| Crystal | Space group | System | Functional | Remark | Result | experiment |
|---|---|---|---|---|---|---|
| tetragonal LuZrTi2P2 | I4mm, tetragonal | under biaxial strain of +0.75% in the (001) plane | r2SCAN | - | D(E) averaged from about 0.2 eV below to about 0.2 eV above E$_{F}$ 0.696 states/eV per atom; strain energy 1.729 meV per atom; avg. in-plane stress (+ = tension) 2.066 GPa | - |
| Al$_{10}$MnRe | Imm2 | - | HSE06 | - | polycrystalline shear modulus in the Voigt-Reuss-Hill approximation 76.79 GPa; modulus of elasticity (Hill average) 193.8 GPa; maximum zone-centre vibrational frequency of the computational cell 456.1 cm-1; E$_{mix}$ (ref. MnAl$_{5}$ and ReAl$_{5}$, both P-62m) 3.982 meV per atom; Poisson's ratio (Voigt–Reuss–Hill average) 0.262; isotropic aggregate V$_{P}$ 6.963 km/s | - |
| Ba2MgCdZn2Se6 | C2/m | +1.6% biaxial strain in the (010) plane, other dimensions held | MVS | - | calculated lowest direct bandgap 2.799 eV | - |
| CrB4 | Immm | +1.6% uniaxial strain along [100], other dimensions held | PBEsol | - | D(E) averaged from about 0.2 eV below to about 0.2 eV above E$_{F}$ 0.118 states/eV per atom; strain energy 2.797 meV per atom; uniaxial stress (tension positive) 7.499 GPa | - |
| Ta6IrPd | I4/mmm | - | r2SCAN | - | D(E) averaged from about 0.2 eV below to about 0.2 eV above E$_{F}$ 0.817 states/eV per atom | - |
| 2H-S$_{2}$W | P6$_{3}$/mmc | +6.75% shear deformation between [0001] and [1-100] | r2SCAN+D3(BJ) | - | strain energy 3.535 meV per atom; τ 0.563 GPa | - |
| BeCdO$_{4}$Zn$_{2}$ | I-42m | - | PBEsol | - | elastic tensor component C$_{13}$ 128.6 GPa; elastic tensor component C$_{33}$ 147.3 GPa; elastic tensor component C$_{44}$ 74.11 GPa; Poisson's ratio (Voigt–Reuss–Hill average) 0.351; isotropic aggregate V$_{P}$ 5.955 km/s; aggregate shear-wave velocity V$_{S}$ 2.855 km/s | - |
| Li$_{2}$O$_{4}$Rb$_{2}$Th | C2/m | - | AM05 | - | calculated lowest direct bandgap 2.968 eV | - |
| Ga$_{2}$Pd | Fm-3m | - | PBEsol | - | D(E) averaged from about 0.2 eV below to about 0.2 eV above E$_{F}$ 0.370 states/eV per atom; avg. Fermi velocity v$_{F}$ 10.89 10⁵ m/s; polycrystalline shear modulus in the Voigt-Reuss-Hill approximation 18.68 GPa; modulus of elasticity (Hill average) 53.01 GPa; elastic tensor component C$_{11}$ 125.6 GPa; elastic tensor component C$_{12}$ 100.1 GPa | - |
| Li$_{2}$O$_{2}$Pd | Immm | - | PBEsol | without LO-TO splitting | highest-frequency Γ mode without LO–TO splitting 608 cm-1 | - |
| Rb2KTcO4 | I-4 | at 2.5 GPa | PBEsol | without LO-TO splitting | highest-frequency Γ mode without LO–TO splitting 809 cm-1 | - |
| HfMoNi$_{6}$ | P-6m2 | - | r2SCAN | - | phonon-limited basal-plane resistivity at 300 K 25.63 uOhm cm; c-axis ρ$_{e}$-ph at 300 K 41.94 uOhm cm; λ 0.372; electronic mean free path ℓ at 300 K 6.496 nm | - |
| S$_{3}$Se$_{5}$Sn$_{3}$Ti | P3m1 | - | r2SCAN+D3(BJ) | - | calculated lowest direct bandgap 0.594 eV | - |
| CaClO$_{2}$Sb | P2$_{1}$/m | +1% (001) biaxial strain | PBEsol+D3(BJ) | - | strain energy 0.926 meV per atom; avg. in-plane stress (+ = tension) 0.977 GPa | - |
| In$_{6}$Ir | P4/mmm | pressure: 4 GPa | r2SCAN | - | volume per atom 23 Å3/atom | - |
| spinel S$_{2}$Ti | - | - | LDA | - | volume per atom 18 Å3/atom | S2Ti (C2/m): volume 39.12 Å³/atom (diffraction) |